| Formula | Space group | System | Functional | Remark | Result | observed |
|---|---|---|---|---|---|---|
| LiScTaS4 | P2/m | Cl substituting for S (5-fold site), 12.5% Cl | rev-vdW-DF2 | - | near-Fermi-level density of states (DOS, window half-width ≈ 0.4 eV) 0.253 states/eV per atom | - |
| HfTaN₂ | P-6m2 | - | DFT-LDA | - | near-Fermi-level density of states (DOS, window half-width ≈ 0.2 eV) 0.318 states/eV per atom; average band velocity magnitude at EF 5.016 10⁵ m/s | - |
| HfTaTi₂Ge₄Si₄ | C222 | - | PET-MAD-S 1.6 (machine-learned potential) | - | arithmetic mean of the Voigt and Reuss shear moduli 93.74 GPa; E_Hill 226.4 GPa; maximum zone-centre phonon frequency ω_max of the modelled cell 362.5 cm⁻¹; excess enthalpy over a mechanical mixture of F222 HfTiGe₂Si₂ and F222 TaTiGe₂Si₂ -2.318 meV atom⁻¹ | - |
| SnGeSi₄ | P-1 | neutral V_Ge center, 36-atom cell, from the pure elements | r2SCAN meta-GGA | doubtful: it includes the strain energy of another functional's geometry | energy of formation 3.12 eV | - |
| CaZrO₃(11-20) surface | P3m1 | 5.3 Å film | DFT-LDA | - | surface formation energy 1.42 J m-2 | - |
| PbCdTe₂(11-20) surface | R-3m | 4.4 Å film | DFT (PBEsol) | - | mean NN distance 2.833 Å; film thickness measured between the outermost atomic centers 2.465 Å; separation of the closest pair of atoms 2.786 Å | - |
| CdInAlO₄ | R3m | neutral In_Cd center, 28-atom cell, from the pure elements | DFT (PBE) | - | energy of formation -0.50 eV | - |
| AlPS₄(100) surface | I-4 | 8.3 Å film | HSEsol | - | E_vac − E_CBM 4.14 eV | - |
| HfZrCN | R3m | neutral V_Hf center, 28-atom cell | DFT (PBEsol) | - | mean outward NN displacement Δr around the defect 0.129 Å; largest atomic shift in the host crystal 0.148 Å | - |
| B20 PtAl(001) surface | - | 7.3 Å film | DFT (PBEsol) | - | near-Fermi-level density of states (DOS, window half-width ≈ 0.2 eV) 0.353 states/eV per atom | - |
| SnSiGe₂ | P6₃mc | - | DFT (PBEsol) | - | volume per atom 24.9 A^3/atom | - |
| NbSSe | R3m | sheet, 4 layers | DFT-LDA | doubtful | E_vac − EF 6.05 eV | - |
| BaMn₂P₂(101) surface | I4/mmm | 7.2 Å film | PET-OMat-S (machine-learned potential) | - | surface formation energy 1.07 J m-2 | - |
| ScGa₃O₆ | P1 | - | HSE03 | - | computed band-gap energy 3.96 eV | - |
| Sc₃AlN₄(010) surface | P2₁/m | 4.6 Å film | PET-MAD-S 1.6 (machine-learned potential) | - | surface formation energy 3.03 J m-2 | - |
| CdHgSe2 | P3m1 | (11-20) surface, 8.8 Å film | PBE+D3(BJ) | - | E_vac − E_CBM 4.58 eV | - |
| HfTa2Nb2C5 | Cm | - | DFT (PBEsol) | - | heat of formation -0.74 eV/atom | - |
| monoclinic CoSb₂(001) surface | - | 5.8 Å film | DFT (PBE) | - | computed band-gap energy 0.00 eV | bulk CoSb2 (P21/c): band gap = 0.17 eV (thermal gap) |
| PtNiGe₂(100) surface | Pmn2₁ | 3.6 Å film | DFT (PBE) | - | surface formation energy 0.87 J m-2 | - |
| rocksalt ScS(110) surface | Fm-3m | 5.5 Å film | DFT (PBEsol) | - | computed band-gap energy 0.00 eV | bulk ScS (Fm-3m): band gap = 0 eV (metallic, no gap) |
| Ga₆PSb₅ | P1 | - | DFT-LDA | - | computed HOMO-LUMO gap 0.000 eV | - |
| NiVTe4 | P21/m | (010) surface, 5.4 Å film | DFT (PBE) | doubtful: it includes the strain energy of another functional's geometry | surface formation energy 0.36 J m-2 | - |
| PtPdGe₂(010) surface | Pmc2₁ | 18.8 Å film | WC | - | E_vac − EF 4.70 eV | - |
| W | Pm-3n | - | r2SCAN meta-GGA | - | near-Fermi-level density of states (DOS, window half-width ≈ 0.2 eV) 0.270 states/eV per atom | - |